DFT results

monoclinic zirconia(001) slab in P2_1/c, 5.2 Å film by HSE06@PBE → theoretical band gap 5.86 eV; vs lab value: bulk ZrO2 (P21/c): band gap = 5.5 eV
Cd3Se2Te(11-20) slab in P3m1, 8.8 Å film by HSEsol → theoretical band gap 2.12 eV
germanium(110) slab, 18.3 Å film, hydrogen-capped by GGA-PBE → theoretical band gap 0.30 eV
MoFeAl(100) slab in I4mm, 7.1 Å film by GGA-PBE (remark: doubtful) → theoretical band gap 0.00 eV